First-principles data

Crystal & Symmetry & System & Method & Result & observed \\
\hline
monoclinic MoO2 & P21/c & - & vdW-DF3-opt2 & spin moment of Mo 0.00 μB & - \\
A15 V3Si & Pm-3n & - & rVV10 & lattice constant a 4.713 Å & a = 4.722 Å (A15) \\
marcasite FeTe2 & - & - & PBE+U & spin moment of Fe 3.40 μB & - \\
half-Heusler IrMnSn & - & - & GGA-PBE & energy of formation -0.10 eV/atom & - \\
LaB4 (lanthanum boride) & P4/mbm & - & HSE06 & lattice constant a 7.293 Å; lattice constant c 4.170 Å & a = 7.324, c = 4.181 Å \\
hexagonal Laves phase Fe2Nb & - & - & B3LYP & net moment 1.59 μB/atom & - \\
cubic F3KMn & - & - & revTPSS & bulk modulus 64 GPa & bulk modulus 64.89 GPa (cubic perovskite, 298 K, adiabatic, from single-crystal elastic constants, ultrasonic pulse) \\
helvine (Be3Mn4O12SSi3) & - & - & optB88-vdW & bulk modulus 116 GPa & bulk modulus 111 GPa (helvite, single crystal, single-crystal compression) \\
witherite (BaCO3) & Pnma & on the r2SCAN structure & RPA & cohesive energy 5.70 eV per atom & - \\
intermetallic PtHg2 & P4/mmm & - & r²SCAN & lattice constant a 4.765 Å; lattice constant c 2.951 Å & a = 4.675, c = 2.918 Å (PtHg2 type, tetragonal) \\
B2 CsI & - & - & vdW-DF-cx & energy of formation -1.62 eV/atom & formation enthalpy -337 kJ/mol (298 K) \\
wolframite-type MnO4W & - & - & BEEF-vdW & energy of formation -2.04 eV/atom & formation enthalpy -1305 kJ/mol (monoclinic, 298 K) \\
Eu3S4 (europium sulfide) & I-43d & - & vdW-DF2 & spin moment of Eu 6.48 μB & - \\
PdH (palladium hydride) & Fm-3m & - & rVV10 & lattice constant a 4.169 Å & a = 4.095 Å (powder, 100 K, X-ray diffraction) \\
half-Heusler LiPZn & - & on the r2SCAN structure & G₀W₀@r²SCAN & theoretical least direct gap 2.65 eV & - \\
CdI2-type I2Mg & P-3m1 & - & r²SCAN & lattice constant a 4.186 Å; lattice constant c 7.170 Å & a = 4.14 Å (CdI2 type) \\
BaHgS2 (barium mercury sulfide) & Pmc21 & - & LDA & volume 26.1 Å³/atom & volume 27.86 Å³/atom (296 K, diffraction) \\
half-Heusler MnNiSb & F-43m & - & GGA-PBE & volume 17.2 Å³/atom & volume 17.35 Å³/atom (diffraction) \\
tetragonal Na3PS4 & P-421c & - & HSEsol & volume 20.8 Å³/atom & volume 21.44 Å³/atom (300 K, diffraction) \\
CuP2 (copper phosphide) & P21/c & - & PBE0 & energy of formation -0.20 eV/atom & formation enthalpy -29 kcal/mol (298 K) \\
zinc-blende AlAs & F-43m & - & GGA-PBE & elastic constant C33 104 GPa; elastic constant C44 51.3 GPa; elastic constant C66 51.3 GPa & C44 59.5 GPa (zinc blende, 300 K) \\
wolframite-type MgO4W & - & - & GGA-PBEsol & elastic constant C33 280 GPa; elastic constant C44 74.0 GPa; elastic constant C66 44.4 GPa & - \\
O'3-NaNiO2 & - & - & optB86b-vdW & net moment 0.25 μB/atom & - \\
FeGe3K2Se8 & P21 & - & optB86b-vdW & lattice constant a 7.407 Å; lattice constant b 12.160 Å; lattice constant c 17.578 Å; cell angle β 96.50 degrees & - \\